RhAsS (Pmn21)
functional: BEEF-vdW
heat of formation: -0.57 eV atom⁻¹

CaGa2Te4 (P-42m)
functional: HSEsol
onset of the high-absorption region (α ≥ 10/μm): 2.821 eV
reflectance (589 nm): 23.68 %
n at 589 nm: 2.881
extinction coefficient k at 589 nm: 0.195
n at 193 nm: 1.812
extinction coefficient k at 193 nm: 1.814

Ag2BiGaSe4 (P1), Cm order
functional: MS-PBEl
N(E) within ~0.4 eV of EF: 0.204 states/eV per atom

Ti2SiGeO8 (I-4m2)
functional: HSE06+BSE
ground-state direct-exciton binding energy: 0.596 eV
lowest bright exciton energy: 3.893 eV
onset of the high-absorption region (α ≥ 10/μm): 3.835 eV
reflectance (589 nm): 16.50 %
n at 589 nm: 2.368

Ca4Ni4Al (C2/m), -0.75% biaxial strain in the (010) plane
functional: HISS
cell volume per atom: 20.4 A^3/atom

Nb3Au2 (I4/mmm), -1% isotropic strain within the (001) plane
functional: TM
N(E) within ~0.2 eV of EF: 0.685 states/eV per atom

Cu4In2Sn (R-3m), on the lattice of Au4In2Sn
functional: vdW-DF-cx
remark: doubtful
N(E) within ~0.2 eV of EF: 0.373 states/eV per atom

Ta6W (C2/m), +1.5% isotropic strain within the (010) plane
functional: DFT (PBEsol)
cell volume per atom: 17.6 A^3/atom

BaNb2O6 (Pmma), +1.2% isotropic strain within the (001) plane
functional: DFT (PBEsol)
cell volume per atom: 14.2 A^3/atom
experiment: unstrained BaNb2O6 (P21/c): volume 13.86 Å³/atom (diffraction)

CrMoPt2Ni12 (Cmmm)
functional: DFT (r2SCAN)
total magnetic moment per atom: 0.41 μB/atom

Ba3ZrTi2O9 (Amm2), P = 3 GPa
functional: DFT (r2SCAN)
remark: doubtful
hole effective mass (harmonic mean over directions): 1.404 m_0

Cu4Sb4Se3STe4 (Pm)
functional: rev-vdW-DF2
remark: doubtful: the gap is so narrow that the bands may be inverted
effective mass of electrons: 0.08 m_0

BaSrMg5Ag5 (Pmmm)
functional: PET-OMat-S (machine-learned potential)
heat of formation: -0.24 eV atom⁻¹

CdZn3S2Se2 (Cmm2)
functional: HLE17
theoretical VBM–CBM gap: 2.34 eV

CdO (P63mc)
functional: DFT (LDA)
theoretical VBM–CBM gap: 0.00 eV
experiment: CdO (Fm-3m): optical gap 2.5 eV

Ru3RhCo3 (R3m)
functional: MACE-MPA-0 (machine-learned potential)
remark: without LO-TO splitting
highest-frequency Γ mode without LO–TO splitting: 223 1/cm

ScNiZnAl (F-43m)
functional: DFT (LDA)
cell volume per atom: 13.9 A^3/atom

SiBi4Te7 (P-3m1), -0.75% isotropic strain within the (0001) plane
functional: r²SCAN+rVV10
theoretical VBM–CBM gap: 0.80 eV

NiAl2 (Fm-3m)
functional: PET-OMat-S (machine-learned potential)
G_Hill: 37.20 GPa
Hill-averaged Young's modulus: 99.94 GPa
c11: 154.3 GPa
c12: 82.34 GPa
c44: 38.02 GPa
VRH Poisson's ratio: 0.343

LuCr2AlO6 (R3), on the lattice of ScCr2AlO6
functional: TASK
highest spin magnetic moment among all atomic sites: 3.047 μ_B

Ca3NiMnO6 (R-3c), -3.6% equibiaxial strain in (11-20), other strain components zero
functional: DFT (PBEsol)
remark: not the ground state
highest spin magnetic moment among all atomic sites: 2.514 μ_B
median energy of optical excitations: 5.922 eV
strain energy per atom: 34.34 meV/atom
avg. in-plane stress (+ = tension): -14.39 GPa
experiment: unstrained Ca3NiMnO6 (R-3c): ordered moment 2.2 μB (for Mn, neutron powder diffraction)

MgGa2SiN4 (Pmm2)
functional: DFT (r2SCAN)
Debye temperature from elastic constants: 704.3 K

C8H5ClN4 (P-1)
functional: DSH+SOC
theoretical smallest direct gap: 5.410 eV

BiSeBr (P3m1)
functional: rev-vdW-DF2
heat of formation: -0.67 eV atom⁻¹